First-principles data

DFT-r2SCAN run on KBrI₆ in C2/m finished: electron effective mass = 0.22 electron masses
vdW-DF-cx run on VNb₂TaSi₄ in Pmmm, at 12 GPa finished: volume = 14.1 Å³ per atom
HISS run on Eu₂H₃Cl in P3̄m1, +2.4% biaxial strain in the (0001) plane finished: theoretical band gap = 1.97 eV
SevenNet-0 (machine-learned potential) run on Au₃Ag in I4/mmm finished: elastic constant C44 = 9.70 GPa, Poisson's ratio (Hill average) = 0.461, longitudinal speed of sound in a polycrystal = 2.901 km/s, transverse speed of sound in a polycrystal = 0.780 km/s, elastic Debye temperature = 100.9 K
DFT-PBEsol run on Fe5RuPd4 in Cmmm, -2% biaxial strain in the (100) plane finished: longest distance from Fe to its first shell of neighbours = 2.709 Å, strain normal to the (100) plane = 2.412 %
DFT-HSE06 run on Y2Cr2C3 in C2/m finished: density of states within about 0.2 eV of the Fermi level = 0.372 states/eV per atom
r2SCAN+rVV10+SOC run on ZrSn₂S₆ in R3̄ (remark: doubtful: it includes the strain energy of another functional's geometry) finished: formation energy = -0.95 eV per atom
MACE-MPA-0 (machine-learned potential) run on W₂Zr₂Se₃Te₅ in P3m1 (remark: doubtful: it includes the strain energy of another functional's geometry) finished: formation energy = -0.59 eV per atom
TASK run on HfTi₂Cr₂N₅ in R3m, -3.6% biaxial strain in the (10-10) plane finished: magnetic moment = 0.49 μB per atom
SCAN+rVV10 run on ScVTa2O8 in P2, +3% biaxial strain in the (001) plane, other dimensions held finished: largest spin moment on one atom = 1.850 μB
PET-OMAD-S (machine-learned potential) run on Nb2WSi3C6 in P3m1, -1% uniaxial strain along [1-100] finished: volume = 11.9 Å³ per atom
DFT-r2SCAN run on TaVSi6C8 in Pm finished: density of states within about 0.4 eV of the Fermi level = 0.191 states/eV per atom, spin polarisation near the Fermi level = 3.51 %, largest spin moment on one atom = 0.782 μB
DFT-PBEsol run on SrB₂PbS₆ in R3̄ (remark: doubtful) finished: hole mass (harmonic mean over directions) = 0.593 m_e
DFT-r2SCAN run on Hf₃Ni₃Ge₂Si in P6̄2m, +2.4% biaxial strain in the (10-10) plane (remark: doubtful) finished: energy relative to the unstrained cell = 13.40 meV/atom
DFT-HSE06 run on BiGaTe₃ in R3m (remark: doubtful: it includes the strain energy of another functional's geometry) finished: formation energy = 0.06 eV per atom
MS-PBEl run on MgSc₃Pt₂ in P4/mmm finished: volume = 19.4 Å³ per atom
DFT (LDA) run on Tl2GeSe3 in P-1 finished: theoretical band gap = 1.00 eV; vs expt.: band gap = 1.7 eV (triclinic)
TM run on SrRh₂O₆ in P3̄1m (remark: doubtful: the average over energy may be far from the value at the Fermi level itself, and can even change the other way) finished: density of states within about 0.2 eV of the Fermi level = 0.715 states/eV per atom
MACE-MPA-0 (machine-learned potential) run on Co₃Ni in R3̄m finished: lowest optical phonon at the zone centre (negative if imaginary) = 101.5 cm⁻¹
rigid-ion Morse (force field) run on Mg2NiO3 in P-3m1 finished: elastic constant C44 = 103.4 GPa, Poisson's ratio (Hill average) = 0.250, longitudinal speed of sound in a polycrystal = 8.333 km/s, transverse speed of sound in a polycrystal = 4.809 km/s, elastic Debye temperature = 752.9 K
PET-MAD-S 1.6 (machine-learned potential) run on TiTaRu3Al3 in Pmm2 finished: volume = 14.7 Å³ per atom
DFT-r2SCAN run on MoCoGe in Pnma finished: formation energy = -0.08 eV per atom
DFT-r2SCAN run on Sr₄ZnCdSi₄O₂S₁₂ in P4̄ finished: shear modulus (Hill average) = 18.26 GPa, Young's modulus (Hill average) = 48.42 GPa, elastic constant C11 = 84.03 GPa, elastic constant C12 = 35.40 GPa, elastic constant C13 = 25.10 GPa
evGW0@r2SCAN run on Sc₂Si₄O₁₁ in P1̄, at 6 GPa finished: theoretical smallest direct gap = 7.678 eV
rSCAN run on strontium metasilicate (SrSiO₃) in Pm3̄m finished: volume = 9.8 Å³ per atom; vs expt.: SrSiO3 (C2/c): volume = 14.92 Å³/atom (293 K, diffraction)
DFT (LDA) run on CsSbF4 in C2 (remark: doubtful) finished: hole mass (harmonic mean over directions) = 5.033 m_e
TASK run on Be₈CoIrAl₂ in P4̄m2 finished: onset of strong absorption (10 per μm) = 1.190 eV, reflectance at 589 nm = 45.25 %, refractive index at 589 nm = 4.579, extinction coefficient at 589 nm = 1.526, refractive index at 193 nm = 2.167, extinction coefficient at 193 nm = 2.542
optB88-vdW run on Pb₂SnSiSb₄ in I4̄ finished: formation energy = 0.16 eV per atom
DFT-PBEsol run on cubic niobium-three-tin finished: density of states within about 0.2 eV of the Fermi level = 1.490 states/eV per atom
MS2 run on InSeCl in P3m1 (remark: doubtful) finished: hole mass (harmonic mean over directions) = 0.493 m_e
PET-OMat-S (machine-learned potential) run on NbMoSiC₃ in P3m1 finished: formation energy = 0.24 eV per atom
MACE-MPA-0 (machine-learned potential) run on Ta₂AlC MAX phase in P6₃/mmc finished: volume = 14.4 Å³ per atom